Simulation summary

rhombohedral Na2HCl (R-3m), biaxially strained by -0.5% in the (10-10) plane by PBEsol+D3(BJ) -> computed direct gap E_g,dir 4.124 eV
orthorhombic ordered Si0.5Ge0.5O2 (Cmmm) by HSE06 -> computed direct gap E_g,dir 4.702 eV
Sc2InN3 (Immm), -2.4% uniaxial strain along [100] by AM05 -> computed direct gap E_g,dir 1.610 eV
tetragonal KLaTiO4 (P4/nmm) by LDA -> computed direct gap E_g,dir 2.488 eV [observed: band gap 4.09 eV (powder)]
cubic Lu2CdS4 (Fd-3m), biaxially strained by -0.8% in the (001) plane by HSE06@PBE -> computed direct gap E_g,dir 2.149 eV [observed: unstrained Lu2CdS4 (Fd-3m): band gap 2.5 eV (powder, 300 K, optical)]
InTe (P63/mmc) by PBEsol+D3(BJ) -> computed direct gap E_g,dir 0.221 eV [observed: InTe (P63/mmc): band gap 1.8 eV (film, 2 layers, scanning tunnelling spectroscopy)]
rock-salt BeO by HSE06@PBE -> computed direct gap E_g,dir 10.66 eV [observed: BeO (wurtzite, P63mc): band gap 10.63 eV (77 K, direct)]
rutile TiO2, biaxially strained by +1.2% in the (100) plane by r2SCAN0 -> computed direct gap E_g,dir 4.381 eV [observed: unstrained TiO2 (rutile, P42/mnm): smallest direct gap 3.2 eV]
B4 ZnO, +1% axial strain along [11-20] at fixed cross-section by r2SCAN -> computed direct gap E_g,dir 1.244 eV [observed: unstrained ZnO (wurtzite, P63mc): band gap 3.2 eV]
α-quartz SiO2 (P3221), +1.6% biaxial strain in the (0001) plane by PBE0@PBE -> computed direct gap E_g,dir 8.528 eV [observed: unstrained SiO2 (P42/mnm): optical gap 8.75 eV (single crystal, 290 K, optical absorption threshold)]
monoclinic LiBiBr4 (C2/m) by PBE+D3(BJ) -> computed direct gap E_g,dir 2.552 eV
cubic ordered Sn0.25Si0.75C (P-43m), P = 12 GPa by PBE -> computed direct gap E_g,dir 1.881 eV
stannite-type Cu2CdSnSe4, +3% [110] uniaxial strain by HSE06 -> computed direct gap E_g,dir 0.542 eV [observed: unstrained Cu2CdSnSe4 (I-42m): band gap 0.96 eV]
CaCdZn2O4 (Amm2) by GW (G0W0@PBE) -> computed direct gap E_g,dir 1.770 eV
tetragonal perovskite BaTiO3, biaxially strained by +0.75% in the (100) plane by GW (G0W0@PBE) -> computed direct gap E_g,dir 3.722 eV [observed: unstrained BaTiO3 (P4mm): smallest direct gap 3.05 eV (298 K, optical absorption)]
wurtzite AlSb (P63mc) by PBEsol -> computed direct gap E_g,dir 0.968 eV [observed: AlSb (F-43m): smallest direct gap 2.3 eV]
tetragonal Pb2ZrTiO6 (P4/mmm) by PBEsol -> computed direct gap E_g,dir 2.193 eV
hexagonal ordered W0.5Mo0.5O2 (P-6m2) by PBE -> computed direct gap E_g,dir 1.334 eV
trigonal NaAgF2 (P3m1) by HSE06@PBE -> computed direct gap E_g,dir 2.740 eV
monoclinic ordered Hf0.5Ti0.5O2 (C2/m) by HSE06 -> computed direct gap E_g,dir 4.556 eV
cubic Sc2O3 (Ia-3), constrained to the In2O3 lattice by LDA -> computed direct gap E_g,dir 3.563 eV [observed: unstrained Sc2O3 (cubic, Ia-3): band gap 6.0 eV]
monoclinic ScIn2GaN4 (Cm) by HSE06 -> computed direct gap E_g,dir 2.096 eV
trigonal LaTiTaO6 (P312) by PBE -> computed direct gap E_g,dir 3.522 eV
cubic Li2S (Pn-3m) by PBEsol+D3 -> computed direct gap E_g,dir 3.028 eV
monoclinic HfSn2SiO8 (C2/m) by GW (G0W0@PBE) -> computed direct gap E_g,dir 3.723 eV
zinc-blende InP (F-43m), -1% biaxial strain in the (001) plane by RPBE -> computed direct gap E_g,dir 0.828 eV [observed: unstrained InP (sphalerite, F-43m): band gap 1.35 eV (at Γ)]
trigonal Se (P3_221) by HSE06@PBE -> computed direct gap E_g,dir 1.712 eV [observed: smallest direct gap 1.95 eV (at an unstated temperature)]
tetragonal Ag2InGaS4 (I-4), +3.6% [001]/[100] shear strain by HSE06@PBE -> computed direct gap E_g,dir 1.646 eV
orthorhombic Ag5PS4Cl2 (Amm2) by HSEsol -> computed direct gap E_g,dir 2.824 eV
Th2S3-type Ti2O3 (Pnma) by GFN1-xTB (tight binding) (remark: doubtful: the gap is so narrow that the bands may be crossed or inverted) -> computed direct gap E_g,dir 0.098 eV
tetragonal ordered Sn0.75Si0.25 (P-4m2), (100) in-plane biaxial strain of -4.5%, no out-of-plane cell relaxation by PBE0 -> computed direct gap E_g,dir 0.465 eV
trigonal In2Ga2SSe3 (P3m1), biaxially strained by -0.5% in the (0001) plane by HSE06@PBE -> computed direct gap E_g,dir 1.219 eV